First-principles data

Within r2SCAN+rVV10, BaRu2O6 [Fm-3m, No. 225] is found to have a maximum on-site magnetic moment of 1.18 μB, a saturation magnetic polarisation Js of 0.00 T and a min(E_non-FM) − EFM of -195 meV per magnetic atom. Within DFT-r2SCAN, Sr2GdAlO5 [Ima2] is found to have a heat of formation of -3.3 eV atom⁻¹. SrBe4O5 [C2/c, No. 15] was studied in r2SCANh, where its magnetic moment per atom equals 0.0 Bohr magnetons per atom. HfTi5Sb2 [P-4m2] was studied in DFT-PBE, where its heat of formation equals -0.3 eV atom⁻¹. Within DFT-r2SCAN, Fe2NiN [C222_1, No. 20] is found to have a ρ of 7.44 g/cm³, a decomposition energy (negative if stable) of 108 meV per atom, a cohesive energy of the solid of 4.71 eV atom⁻¹ and a density of states at the Fermi level of 0.48 per eV per atom. CaZn(CO3)2 [R32, No. 155] (treated as non-magnetic) was studied in DFT-r2SCAN, where its cell volume per atom equals 11 Å3/atom. Fe5Co3 [P4/mmm, No. 123] was studied in DFT-r2SCAN, where its cell volume per atom equals 11 Å3/atom. Within an independent-particle absorption spectrum (PBE, shifted to HSE06's gap), Ba3Er4O9 [R3, No. 146] (gap: HSE06, wavelength: 589, thickness: 500) (remark: 4f levels left out) is found to have a computed optical absorption edge minus bandgap of 0.11 eV, a spread of the absorption onset energy E_onset between polarisations of 0.26 eV, an absorption coefficient at 589 nm of 0.00 per μm, a theoretical maximum solar cell efficiency for a film 500 nm thick of 0.0 %, a refractive index at 589 nm of 2.01 and a Δn at 589 nm of 0.025. Within r2SCAN+rVV10, Li2BaSiS4 [I-42m, No. 121] is found to have a ρ of 2.94 g/cm³, a decomposition energy (negative if stable) of -13 meV per atom and a cohesive energy of the solid of 4.43 eV atom⁻¹. monoclinic titanium(II) oxide was studied in DFT-r2SCAN, where its heat of formation equals -2.7 eV atom⁻¹. Experiment gives it a formation enthalpy of -542.6 kJ/mol, or -2.812 eV/atom (298 K, Kubaschewski thermochemical tables). tungsten(IV) chloride [P2_1/c, No. 14] was studied in r2SCAN+U+rVV10, where its heat of formation equals -0.9 eV atom⁻¹. Experimentally, WCl4 (C2/m) has a formation enthalpy of -443.1 kJ/mol (298 K). MnNiAs [F-43m] was studied in a learned potential, on a structure that the potential relaxed and DFT didn't, where its volume after relaxation with a machine-learning interatomic potential instead of DFT equals 14.76 Å3/atom, its E_f (MLIP energy and geometry, not DFT-relaxed) equals -0.375 eV atom⁻¹ and its ΔE_MLIP vs. competing phases (MLIP-relaxed, not DFT-relaxed) equals 36 meV per atom. EuYbAg2Sb2 [P3m1] was studied in DFT-r2SCAN, where its heat of formation equals -0.8 eV atom⁻¹. Lu10O11(SeO3)4 [C2/c] was studied in DFT-HSE06, where its cell volume per atom equals 14 Å3/atom. triberyllium diphosphide [P-4m2, No. 115] was studied in DFT-r2SCAN, where its K0 equals 97 GPa. Within DFT-HSE06, BeGeN2 [Pmc2_1, No. 26] is found to have a computed electronic band gap of 4.8 eV. As measured, BeGeN2 (Pmc21) has a band gap of 4.9 eV (powder, diffuse reflectance). Y2Cu2In [P4/mbm, No. 127] was studied in DFT-r2SCAN, where its ρ equals 6.61 g/cm³, its decomposition energy (negative if stable) equals -25 meV per atom, its cohesive energy of the solid equals 4.12 eV atom⁻¹ and its density of states at the Fermi level equals 0.80 per eV per atom. AgMnF6 [P-1, No. 2] was studied in r2SCAN+U, where its ρ equals 4.53 g/cm³ and its decomposition energy (negative if stable) equals -63 meV per atom. lithium hexafluorotitanate [Fddd, No. 70] was studied in DFT-r2SCAN, where its ρ equals 2.87 g/cm³ and its cohesive energy of the solid equals 4.94 eV atom⁻¹. Within r2SCAN+rVV10, KBa2CrTe5 [P2_1/m, No. 11] is found to have a cell volume per atom of 34 Å3/atom. Within r2SCAN+rVV10, Ce3Au3Sb4 [I-43d, No. 220] is found to have a cell volume per atom of 26 Å3/atom. Within rev-vdW-DF2, silver tetrachloroaurate [I4/m, No. 87] is found to have a cell volume per atom of 24 Å3/atom. When AgAuCl4 (C2/c) is measured, the volume is 24.88 Å³/atom (diffraction). Within DFT-r2SCAN, Ba2PbWO6 [C2/m, No. 12] is found to have a magnetic moment per atom of 0.0 Bohr magnetons per atom. TlCl3 [C2/m] was studied in DFT-r2SCAN, where its magnetic moment per atom equals 0.0 Bohr magnetons per atom. Within DFT-r2SCAN, MgIr2P2 [P3_121, No. 152] is found to have a heat of formation of -0.6 eV atom⁻¹. Within r2SCAN+rVV10, NbMoSe2I2 [Imm2, No. 44] is found to have a ρ of 6.52 g/cm³, a decomposition energy (negative if stable) of 6 meV per atom and a cohesive energy of the solid of 4.26 eV atom⁻¹. Within DFT-HSE06, LuHfNbO6 [Pc, No. 7] is found to have a computed electronic band gap of 4.9 eV. HfV2Sn [Fm-3m] was studied in DFT-r2SCAN, where its magnetic moment per atom equals 0.0 Bohr magnetons per atom. NaV2O3 [Cmc21] was studied in r2SCAN+U, where its heat of formation equals -2.2 eV atom⁻¹. Within DFT-r2SCAN, (H3O)AsO3 [P2_1, No. 4] is found to have a cell volume per atom of 13 Å3/atom. Within DFT-PBEsol, EuSbSiO6 [P312, No. 149] is found to have a f-electron excitation energy to the unoccupied bands in the Hubbard-I approximation of 8.6 eV. CsRb3F4 [Pm-3m, No. 221] was studied in r2SCAN+rVV10, where its magnetic moment per atom equals 0.0 Bohr magnetons per atom.